Calculations on ZrSiO4 in I41/amd with HSEsol yield a formation energy of -3.38 eV per atom. Experimentally, ZrSiO4 (I41/amd) has a formation enthalpy of -2024 kJ/mol (298 K, NIST-JANAF thermochemical tables). Calculations on rutile titanium(IV) oxide with SCAN yield a formation energy of -3.36 eV per atom. As measured, it has a formation enthalpy of -3.15 eV/atom (rutile, 298 K). With vdW-DF3-opt2, we obtain for zinc-blende AlAs in F-43m a formation energy of -0.52 eV per atom. When it is measured, the formation enthalpy is -27 kcal/mol. Calculations on α-PbAlO(BO3) with r²SCANh yield a formation energy of -2.55 eV per atom.